La2Mg3Al (#212); r2SCAN; volume 26.5 Å³ per atom
Ca2HfTiSb2 (#115); r2SCAN; volume 25.4 Å³ per atom
Mg4Ga3B6 (#166); r2SCAN; volume 12.1 Å³ per atom
Ra2Sc2O5 (#123); r2SCAN; volume 16.4 Å³ per atom
BaNi2As2 (P4/mmm); r2SCAN; volume 19.9 Å³ per atom
Y2S3 (#62); r²SCAN+rVV10; volume 21.4 Å³ per atom [measured: Y2S3 (P21/m): volume 23.57 Å³/atom (293 K, diffraction)]
Sr3MgV2O9 (#164); r2SCAN; volume 11.6 Å³ per atom
CoNiP (Pnma); LDA; volume 10.2 Å³ per atom
MoB2P4 (P3m1); r2SCAN; volume 13.6 Å³ per atom
HfPt3 (#194); r2SCAN; volume 16.1 Å³ per atom
Pb2Ti7SnO20 (#13); r²SCAN+rVV10; volume 10.9 Å³ per atom
α-Hg2MoO4; r²SCAN+rVV10; volume 15.9 Å³ per atom
BaMo4As3 (#123); r2SCAN; volume 20.4 Å³ per atom
Pt4TlAs4P2 (#9); r2SCAN; volume 18.7 Å³ per atom
LiHS (#129); r²SCAN+rVV10; volume 16.1 Å³ per atom [measured: LiHS (Ama2): volume 15.90 Å³/atom (diffraction)]
TiNbB2S2 (#156); r2SCAN; volume 13.9 Å³ per atom